- Ti2MoGe2Si4 (space group C222): hybrid DFT (HSE06) heat of formation -0.48 eV per atom
- FrRbAg2Te2 (space group P-3m1): DFT (r2SCAN) heat of formation -0.76 eV per atom
- MoNiCu2 (space group P4mm): r2SCAN-L heat of formation 0.07 eV per atom
- AgCdPO4 (space group I-4): optB88-vdW heat of formation -1.55 eV per atom
- GeSiC (space group P-3m1): hybrid DFT (HSE06) heat of formation 0.54 eV per atom
- δ′-dititanium nitride: DFT-LDA (remark: doubtful: it includes the strain energy of another functional's geometry) heat of formation -1.61 eV per atom; vs observed: Ti2N (P42/mnm): formation enthalpy = -397.4 kJ/mol (handbook value quoted as experimental)
- Ni4AlGe3 (space group Im-3m): optB86b-vdW heat of formation -0.22 eV per atom
- GaSeI (space group P21/m): PBEsol+D3(BJ) (remark: doubtful: it relaxed to a cell whose proportions differ from the given one's by over 8%) heat of formation -0.68 eV per atom
- cobalt digermanide (space group Fm-3m): MACE-MPA-0 (machine-learned potential) heat of formation -0.16 eV per atom
- Cs3NaAu2AsP (space group Pm): DFT-LDA heat of formation -0.47 eV per atom
- V2Ni2GeSi (space group P4mm): DFT (PBEsol) heat of formation -0.45 eV per atom
- AuBiO4 (space group I-4): DFT (PBEsol) (remark: doubtful: two programs disagree under PBEsol) heat of formation -0.33 eV per atom
- In2Al2AsN3 (space group P3m1): DFT (PBEsol) heat of formation -0.44 eV per atom
- MoW3S12 (space group P4): r2SCAN+rVV10 (remark: doubtful: it includes the strain energy of another functional's geometry) heat of formation -0.45 eV per atom
- Ag2AuCu (space group P4/mmm): rev-vdW-DF2 (remark: doubtful: it includes the strain energy of another functional's geometry) heat of formation 0.02 eV per atom
- In3AlP3As (space group R3m): DFT (r2SCAN) heat of formation -0.45 eV per atom
- CaCu5-type SrPt5: r2SCAN+rVV10+SOC heat of formation -0.54 eV per atom
- Ti2C (space group Fd-3m): SCAN (remark: doubtful: it includes the strain energy of another functional's geometry) heat of formation -0.77 eV per atom
- Si6GeSn5 (space group P3m1): DFT-LDA (remark: doubtful: it includes the strain energy of another functional's geometry) heat of formation 0.14 eV per atom
- CaTiTeO6 (space group P312): DFT (PBEsol) heat of formation -2.31 eV per atom
- Cu2CdGeSe2S2 (space group P1): vdW-DF-C09 heat of formation -0.39 eV per atom
- In2AlGaAs2Sb2 (space group Pm): DFT (PBEsol) heat of formation -0.16 eV per atom
- Y4ZrTiZn6 (space group C2/m): SevenNet-l3i5 (machine-learned potential) heat of formation -0.29 eV per atom
- Ti4Pt4Pb3Si (space group Pmm2): r2SCAN+rVV10 (remark: doubtful: it includes the strain energy of another functional's geometry) heat of formation -0.72 eV per atom